PBE gives FeNi$_2$Ge (space group P4/mmm) (-1% (001) biaxial strain) (remark: not the ground state) a V/N of 11.6 Å^3/atom.

PBEsol predicts that spinel tritin tetranitride (space group Fd$\bar{3}$m) (external pressure of 3 GPa) has a calculated direct gap E$_g$,dir of 0.690 eV. Measurements on Sn3N4 (γ, spinel, Fd-3m) at ambient pressure find a band gap of 1.6 eV (direct, approximate).

r²SCAN predicts that ordered Ta$_{0.4}$Nb$_{0.6}$C (space group R$\bar{3}$m) has a calculated band gap of 0.00 eV.

MACE-MPA-0 (machine-learned potential) gives ordered K$_{0.5}$Li$_{0.5}$BiO$_3$ (space group R3) (remark: without LO-TO splitting) an ω$_{max}$(Γ) of 641 1/cm.

PBE gives D022 titanium trialuminide (space group I4/mmm) a calculated band gap of 0.00 eV. Experimentally, TiAl3 (phase not stated) has a band gap of 0 eV (metallic, no gap).

TPSS predicts that Au$_3$Sn (space group Fm$\bar{3}$m) (remark: doubtful) has a ⟨v$_F$⟩ of 11.31 10⁵ m/s.

PBE gives Nd4Ni3Si (space group R32) an E$_{form}$ of -0.30 eV atom⁻¹.

r²SCAN predicts that CsCl-type rubidium iodide has a V/N of 43.6 Å^3/atom. Measurements on RbI (Fm-3m) find a volume of 49.21 Å³/atom (diffraction).

r²SCAN predicts that Mg3Sb2 (space group P-3m1) (-1% biaxial strain in the (11-20) plane) has an E$_{strain}$ of 1.387 meV per atom and an average in-plane stress (tensile positive) of -0.846 GPa.

PBE predicts that ordered Hf$_{0.5}$Ti$_{0.5}$B (space group P2$_1$/m) (-1% (001) biaxial strain) has a calculated band gap of 0.00 eV.

PBEsol predicts that Cr$_2$MoO$_9$ (space group Cmmm) has a V/N of 13.4 Å^3/atom.

PBEsol gives Hf$_3$Si$_3$N$_8$ (space group R3) an orientationally averaged effective hole mass (harmonic average) of 1.549 m_e.

SevenNet-0+D3(BJ) (machine-learned potential) predicts that lithium bismuthate (LiBiO$_3$) (space group R$\bar{3}$) (cell parameters taken from LiNbO$_3$) has a lowest zone-centre optic mode frequency (negative when imaginary) of 93.26 1/cm.

LDA gives Hf$_3$SnO$_8$ (space group Amm2) (+2.4% (001) biaxial strain) a V/N of 11.1 Å^3/atom.

PET-OMat-S (machine-learned potential) gives CeLaCo2Si2 (space group P4mm) (remark: without LO-TO splitting) an ω$_{max}$(Γ) of 359 1/cm.

PBE predicts that CuS (space group P42/mmc) has an E$_{form}$ of -0.14 eV atom⁻¹. When CuS (P63/mmc) is measured, the formation enthalpy is -53.1 kJ/mol (298 K).

PBE gives a two-dimensional crystal of Bi$_2$InSbTe$_6$ (in-plane strain: +0.5%, biaxial) (remark: doubtful) an electron affinity of 4.57 eV.

PBE gives Cd$_7$Ge (space group P4/mmm) a density of states within about 0.2 eV of the Fermi energy of 0.398 states/eV per atom.

PBE gives ordered In$_{0.1}$Ga$_{0.1}$Al$_{0.8}$As (space group Cm) (-2% (100) biaxial strain) a largest As–ligand distance in the first coordination shell of 2.632 Å and an out-of-plane strain normal to (100) of 1.269 %.

PBE0@PBE gives GeBi$_4$Te$_7$ (space group P$\bar{3}$m1) a calculated band gap of 1.13 eV. In the lab, GeBi4Te7 (P-3m1) shows a band gap of 0.22 eV (0 K).

PBEsol gives Ti$_2$NbCN$_2$ (space group Amm2) a density of states within about 0.4 eV of the Fermi energy of 0.369 states/eV per atom.

HSE06@PBE gives Y2Ga2AlInN6 (space group P1) (+0.75% uniaxial strain along [001]) a calculated direct gap E$_g$,dir of 3.560 eV.

HSE03 predicts that wurtzite zinc telluride has a calculated band gap of 2.12 eV. In experiments on ZnTe (P63mc), the band gap is 2.3 eV (nanostructure, micro-photoluminescence of single nanowires at room temperature).

TPSS predicts that HgClI (space group P$\bar{4}$m2) has a calculated band gap of 0.93 eV.